r²SCAN+rVV10 predicts that CoRh2Se4 [Cm] has a largest site-resolved magnetic moment of 2.09 μ_B, a Js of 0.00 T, a magnitude of the spin polarisation P at the Fermi energy of 0.0 % and a ferromagnetic stabilization energy relative to the lowest competing magnetic order of -102 meV per magnetic atom.
r²SCAN gives ReFe2Be20 [Fd-3m] a bulk modulus B0 of 154 GPa.
r²SCAN predicts that wurtzite cobalt(II) oxide [P63mc] has a ΔHf of -1.11 eV per atom. Experimentally, CoO (Fm-3m) has a formation enthalpy of -1.233 eV/atom.
r²SCAN gives LaICl2 [Cmcm] a density ρ of 4.72 g/cm3, a ΔE vs. competing phases of 23 meV atom⁻¹ and an atomisation energy per atom of 4.38 eV per atom.
r²SCAN+rVV10 gives CsCuF4 [I4/mcm] a calculated band-gap energy of 2.04 eV.
r²SCAN predicts that UNiGa [P-62m] has a net spin moment of 0.00 μB per atom. As measured, it has a saturation moment per atom of 0.433 μB (single crystal, along c).
r²SCAN predicts that EuCo2P2 [I4/mmm] has a largest site-resolved magnetic moment of 6.73 μ_B, a Js of 1.23 T, a magnitude of the spin polarisation P at the Fermi energy of 37 % and a ferromagnetic stabilization energy relative to the lowest competing magnetic order of 3 meV per magnetic atom.
HSE06 predicts that NaLi2YSb2 [P63/mmc] has a ΔHf of -0.84 eV per atom.
r²SCAN gives NaAgF4 [C2/m] a net spin moment of 0.00 μB per atom.
PBE predicts that Na4SnO3 [Cc] has an average volume per atom of 17.6 Å3/atom.
r²SCAN predicts that Li2ScTl [P4/nmm] has a density ρ of 5.41 g/cm3, a ΔE vs. competing phases of 19 meV atom⁻¹, an atomisation energy per atom of 2.58 eV per atom and a density of states at the Fermi level of 0.36 per eV per atom.
r²SCAN+rVV10 predicts that NaNiN [P42/mmc] has a ΔHf of -0.02 eV per atom.
r²SCAN predicts that Li2NbF6 [P-31m] has a largest site-resolved magnetic moment of 0.50 μ_B, a Js of 0.12 T and a ferromagnetic stabilization energy relative to the lowest competing magnetic order of 0.0 meV per magnetic atom.
r²SCAN gives TlMnCrTe2 [I-4m2] a net spin moment of 0.00 μB per atom.
r²SCAN+rVV10 gives β-beryllium nitride a bulk modulus B0 of 224 GPa.
HSE06 predicts that CuNbO3 [C2/m] has a net spin moment of 0.00 μB per atom.
r²SCAN+rVV10 predicts that Cd2Mn5Fe2S10 [P1] has a density ρ of 3.75 g/cm3 and an atomisation energy per atom of 4.04 eV per atom.
r²SCAN+rVV10 predicts that NaScSbBr7 [P-1] has a ΔHf of -1.38 eV per atom.
HSE06 predicts that CuScS2 [P3m1] has a calculated minimum direct band gap of 2.76 eV, a density ρ of 3.89 g/cm3 and a ΔE vs. competing phases of -27 meV atom⁻¹. Experimentally, it has a smallest direct gap of 2.3 eV (optical absorption).
HSE06 predicts that TlSrF3 [P4/nmm] has a calculated band-gap energy of 4.92 eV.
r²SCAN+U gives CoMn2F6 [P-1] an average volume per atom of 12.6 Å3/atom.
a test of r²SCAN's magnetic order (no splitting calculated) gives copper manganese arsenide [Pnma] a HSE06 mean altermagnetic band splitting of 0.000 eV.
PBE predicts that Hf2Al3C3N [P63/mmc] has a bulk modulus B0 of 193 GPa.
r²SCAN+U gives K2WF7 [P1] (element: K) an abs(ΔV) per K atom added of 1.5 Å³, a mean potential for potassium intercalation of 3.18 V and an interstitial potassium storage capacity of 62 mAh/g.